Task: estimate the GGA-PBEsol result for a (111) film of Ag (about 9 Å thick, with Fe for the outermost Ag).
Answer: N(E) within ~0.2 eV of EF 1.345 states/eV per atom, spin polarization around the Fermi energy -76.08 % and maximum atom-resolved spin moment 2.945 μB

Task: estimate the GGA-PBE result for cubic Zn8Au7Ag (Pm-3m).
Answer: V/N 16.2 A^3/atom

Q: What does HSE06@PBE give for orthorhombic MoSSe (Pnma)?
A: The calculated VBM–CBM gap is 1.35 eV.
In the lab, MoSSe (P3m1) shows a band gap of 1.96 eV (film, 1 layer, 13 K, scanning tunnelling spectroscopy).

Task: estimate the HSE result for orthorhombic Al2GaPAs2 (Imm2).
Answer: calculated VBM–CBM gap 2.19 eV

Task: estimate the GGA-PBE result for trigonal Fe3VTi2 (P-3m1) (remark: doubtful: it includes the strain energy of another functional's geometry).
Answer: mixing energy relative to TiFe and VFe in the Pm-3m structure 15.75 meV atom⁻¹

Q: What does r²SCAN+rVV10 give for a neutral vacancy on the Sb sublattice (site 2 of 2) in rhombohedral GeSb2S4 (R3m) (28 atoms per supercell)?
A: The calculated widest gap in the density of states around EF is 0.279 eV and the calculated HOMO-LUMO gap is 0.000 eV.

Q: What does GGA-PBEsol give for SnPbFeTaO6 (F-43m) (remark: not the ground state)?
A: The E_f is -1.76 eV/atom.

Q: What does revPBE give for tetragonal ordered Cs0.25Rb0.75Br0.5I0.5 (I4mm)?
A: The V/N is 46.7 A^3/atom.

Q: What does PBE+D4 give for a sheet of InSbSe3 (R3m) (1 layer)?
A: The calculated minimum direct energy gap is 1.288 eV.
Experimentally, bulk InSbSe3 (Pnma) has a band gap of 0.92 eV (optical measurement).

Q: What does PBE0@PBE give for a (010) slab of monoclinic GeSi2N4 (P2_1/m) (7.5-Å-thick slab)?
A: The E_vac − E_CBM is 4.15 eV.

Q: What does MS2 give for hexagonal HgPd3 (P6_3/mmc) (remark: doubtful: it includes the strain energy of another functional's geometry)?
A: The E_f is -0.13 eV/atom.

Q: What does r²SCAN give for monoclinic Ge5Sn2C5 (Pm)?
A: The N(E) within ~0.4 eV of EF is 0.207 states/eV per atom.

Task: estimate the PET-OMat-S (machine-learned potential) result for trigonal AlGaNP (P3m1).
Answer: E_f -0.48 eV/atom

Q: What does GGA-PBEsol give for Cd2Hg2Zn4P4BrCl3 (Fmm2)?
A: The V/N is 24.6 A^3/atom.

Task: estimate the r²SCAN result for orthorhombic WMo2O9 (Cmmm).
Answer: E_f -2.06 eV/atom

Task: estimate the GGA-PBEsol result for a neutral Sb-on-P antisite in orthorhombic ordered InP0.25As0.5Sb0.25 (Pmm2) (32-atom cell, μi = μi(pure element)).
Answer: defect formation enthalpy ΔHf 0.40 eV